First-principles data

Formula	Symmetry	System	Functional	Remark	Result	expt.
HfO2	P42/nmc	-	BLYP	-	V/N 12 Å3/atom	HfO2 (P21/c): volume 11.53 Å³/atom (diffraction)
CaPbS2	R-3m	Se substituting for S, 1 in 14	PET-MAD-S 1.6 (machine-learned potential)	-	energy of substitution 0.2 eV	-
WMoN2	P3m1	(11-20) slab, 4.4 Å film	DFT-PBE	doubtful: it includes the strain energy of another functional's geometry	E_surf 1.4 J m-2	-
TiTaAl4	Amm2	(010) slab, 7.9 Å film	DFT-PBE	-	E_surf 1.8 J m-2	-
TiP-type ZrAs	-	(11-20) slab, 7.6 Å film	DFT (LDA)	-	density of states N(E) averaged over approximately EF ± 0.2 eV 0.582 states/eV per atom	-
2H-SnS2	P-3m1	sheet, 3 layers	HSE06@PBE	-	calculated Eg (direct) 2.524 eV	bulk SnS2 (CdI2 type (C6), P-3m1): smallest direct gap 2.88 eV (direct transition, optical absorption)
B2 MgAu	-	-	DFT-r2SCAN	-	density of states N(E) averaged over approximately EF ± 0.4 eV 0.265 states/eV per atom	-
HfSiO4	Cmmm	-	SCAN	-	calculated band-gap energy 2.4 eV	HfSiO4 (amorphous): band gap 6.0 eV